GGA-PBEsol run on Pb2CSi (space group P-4m2) finished: energy of formation = 1.1 eV per atom
r²SCAN run on NaLiTaNbO6 (space group R3), 1 + 1 superlattice finished: energy of formation = -2.9 eV per atom
SevenNet-0 (machine-learned potential) run on LaLuTa2O8 (space group P-1), superlattice, 2/2 stacking finished: energy of formation = -3.3 eV per atom
GGA-PBEsol run on MnFeCo2 (space group Immm) (remark: doubtful: it includes the strain energy of another functional's geometry) finished: energy of formation = 0.1 eV per atom
SevenNet-0 (machine-learned potential) run on LiGaO2 (space group P3m1) finished: energy of formation = -1.9 eV per atom
GGA-PBEsol run on TiMoSeS (space group P3m1) finished: energy of formation = -0.8 eV per atom
GGA-PBE run on HfZrTi2Ge4 (space group Pmm2), superlattice, 2/2 stacking finished: energy of formation = -0.5 eV per atom
r²SCAN run on Sn4TeSSe2 (space group P4/mmm), superlattice, 1/1 stacking (remark: doubtful: it includes the strain energy of another functional's geometry) finished: energy of formation = -0.3 eV per atom
PET-OMat-S (machine-learned potential) run on ZnHgSTe (space group P3m1) finished: energy of formation = -0.3 eV per atom
MACE-MPA-0+D3(BJ) (machine-learned potential) run on MoSeTe, two-dimensional (2D) nanosheet finished: energy of formation = -0.3 eV per atom
GGA-PBEsol run on ThAu (space group Cmcm) finished: energy of formation = -0.6 eV per atom
GGA-PBE run on Ta2TiWC2N2 (space group P3m1), 1 + 1 superlattice finished: energy of formation = -0.6 eV per atom
GGA-PBE run on Ba2ZrPbO6 (space group P4/mmm), 1 + 1 superlattice finished: energy of formation = -2.5 eV per atom
PET-OMat-S (machine-learned potential) run on MnP (space group Pnma) finished: energy of formation = -0.7 eV per atom [experiment: formation enthalpy -113 kJ/mol]
SCAN run on BaAs2 (space group P6/mmm) (remark: doubtful: it includes the strain energy of another functional's geometry) finished: energy of formation = -0.9 eV per atom
r²SCAN run on TaNbW2S4Se4 (space group Pm), superlattice, 1/1 stacking (remark: doubtful: it includes the strain energy of another functional's geometry) finished: energy of formation = -0.9 eV per atom
r²SCAN+D3(BJ) run on GaSe, two-dimensional (2D) nanosheet (remark: doubtful: it includes the strain energy of another functional's geometry) finished: energy of formation = -0.6 eV per atom
r²SCAN+rVV10 run on beta-SrSi2 (space group I4_1/amd) (remark: doubtful: it includes the strain energy of another functional's geometry) finished: energy of formation = -0.4 eV per atom [experiment: formation enthalpy -120.9 kJ/mol (298 K, Knudsen effusion mass spectrometry and weight loss)]
GGA-PBE run on Y2TaNbO8 (space group P-4m2), 2 + 2 superlattice (remark: doubtful: it includes the strain energy of another functional's geometry) finished: energy of formation = -3.1 eV per atom
GGA-PBEsol run on Fe4CoCuNi2 (space group P4/mmm), superlattice, 1/1 stacking (remark: doubtful: it includes the strain energy of another functional's geometry) finished: energy of formation = 0.0 eV per atom
r²SCAN run on SrBaHf2O6 (space group P4/mmm) finished: energy of formation = -3.7 eV per atom
revTPSS run on AgCuIn2Se4 (space group I-4) (remark: doubtful: it includes the strain energy of another functional's geometry) finished: energy of formation = -0.3 eV per atom
PET-OMat-S (machine-learned potential) run on TaWCN (space group P3m1), 3 + 3 superlattice finished: energy of formation = -0.1 eV per atom
GGA-PBEsol run on Mg2CdZnSe2S2 (space group C2/m), superlattice, 2/2 stacking finished: energy of formation = -0.9 eV per atom
PBE+D3(BJ) run on ordered GaSe0.5S0.5, two-dimensional (2D) nanosheet finished: energy of formation = -0.6 eV per atom
GGA-PBE run on TiNbRu2 (space group P4/mmm) finished: energy of formation = -0.5 eV per atom
PET-MAD-S 1.6 (machine-learned potential) run on H-phase Ti2AlN finished: energy of formation = -1.3 eV per atom
GGA-PBEsol run on TaInS2 (space group P-6m2) finished: energy of formation = -0.9 eV per atom
SevenNet-l3i5 (machine-learned potential) run on FeMoCo3Pt3 (space group P-4m2), 1 + 1 superlattice finished: energy of formation = -0.1 eV per atom
r²SCAN run on chalcopyrite MgGeP2 finished: energy of formation = -0.4 eV per atom
GGA-PBEsol run on CdHgSeTe (space group Pmm2) finished: energy of formation = -0.3 eV per atom
GGA-PBE run on LaSiGe (space group I-4m2), superlattice, 1/1 stacking finished: energy of formation = -0.7 eV per atom